DFT results

thenardite (Na2SO4) [Fddd] by LDA => lattice constant a 5.768 Å, lattice constant b 9.563 Å, lattice constant c 12.10 Å [observed: a = 5.868, b = 9.829, c = 12.302 Å (diffraction, on the paper's own axes)]
Pt2AuAg [P2/m] by PBEsol => lattice constant a 4.833 Å, lattice constant b 2.785 Å, lattice constant c 4.953 Å, β of the conventional cell 109.2 °